Computed values

We ran EAM (force field) on Ni2AgCu in Fm-3m and found that its volume is 13.4 Å³ per atom.

When Co$_{2}$Si in Fm$\bar{3}$m is calculated with RPBE, the volume is 12.6 Å³ per atom. Experimentally, Co2Si (Pnma) has a volume of 10.89 Å³/atom (diffraction).

When SnGeO4 in Cmmm (+1.5% biaxial strain in the (001) plane) is calculated with DFT-PBEsol, the volume is 11.0 Å³ per atom.

When a sheet of PbSnI6 (+2.4% biaxial strain in its plane) is calculated with DFT-PBEsol, the E$_{vac}$ − E$_{VBM}$ is 6.27 eV.

We ran DFT-PBE on FeV$_{4}$Si in P4/mcc and found that its unit-cell parameter a is 5.734 Å and its unit-cell parameter c is 4.803 Å.

When SrCdAsBr in Pmm2 is calculated with DFT-PBE, the E$_{form}$ is -0.93 eV per atom.

When beta-Si$_{3}$N$_{4}$ (at 4 GPa, starting from the P63/m structure) is calculated with DFT-PBEsol, the relative enthalpy ΔH vs. the I$\bar{4}$3d polymorph is -62.82 meV per atom.

When Ga2TeSe in R3m is calculated with DFT (LDA) (remark: doubtful: it includes the strain energy of another functional's geometry), the E$_{form}$ is -0.38 eV per atom.

We ran DFT-PBE on SnPbCs$_{2}$Cl$_{6}$ in P4/mmm and found that its volume is 36.9 Å³ per atom.

When L1₂-ordered AgPt$_{3}$ is calculated with SCAN (remark: doubtful: it includes the strain energy of another functional's geometry), the E$_{form}$ is 0.00 eV per atom.

We ran mBJ on AlScSi$_{2}$O$_{7}$ in C2 (remark: doubtful) and found that its average electron effective mass is 6.15 m_e.

We ran DFT-PBE on In$_{4}$FeLa in Pmma and found that its E$_{form}$ is -0.20 eV per atom.